r²SCAN run on BaSr2Sn3O9 (space group P4/mmm) finished: hole eff. mass (directional harmonic avg.) = 1.470 m₀
revTPSS run on MnFePd3Ni3 (space group P2/m) finished: average DOS within approximately ±0.2 eV of the Fermi level = 0.635 states/eV per atom, spin polarisation near the Fermi level = -47.89 %, largest on-site spin moment = 3.606 Bohr magnetons
GGA-PBE run on IrWO5 (space group Amm2), ε_[010] = +1%, uniaxial finished: average DOS within approximately ±0.2 eV of the Fermi level = 0.245 states/eV per atom
GGA-PBEsol run on strontium magnesium fluoride (space group R-3m) finished: hole eff. mass (directional harmonic avg.) = 3.255 m₀, elastic stiffness coefficient c11 = 94.03 GPa, elastic stiffness coefficient c12 = 88.59 GPa, elastic stiffness coefficient c13 = 70.05 GPa, elastic stiffness coefficient c33 = 139.8 GPa
GFN1-xTB (tight binding) run on silicon finished: volume = 22.0 Å³ per atom; vs experiment: volume = 20.02 Å³/atom (298 K, diffraction)
PET-MAD-S 1.6 (machine-learned potential) run on TlGaPAs (space group Pmm2), ε_[001] = +1%, uniaxial finished: E_strain = 0.465 meV per atom, tension-positive uniaxial stress = 0.603 GPa
DFT-LDA run on Ag2TaNbO6 (space group R-3) (remark: doubtful: it includes the strain energy of another functional's geometry) finished: enthalpy of formation = -2.23 eV atom⁻¹
GFN1-xTB (tight binding) run on CuPt-ordered InAlP2, ε_biax = -4.5% in the (0001) plane finished: volume = 22.4 Å³ per atom
SevenNet-0 (machine-learned potential) run on ZrSi3O8 (space group Fmm2) finished: volume = 21.0 Å³ per atom
PET-OMat-S (machine-learned potential) run on FeCoB (space group Ima2) finished: lowest zone-center optical phonon frequency (negative if imaginary) = 158.9 cm^-1
r²SCAN run on Ca2Ti2MnO8 (space group C2/m), ε_biax = +1% in the (001) plane finished: magnetic moment = 0.23 μB per atom
PBE+D3(BJ) run on SnZrGe2S8 (space group Pmm2) finished: volume = 21.3 Å³ per atom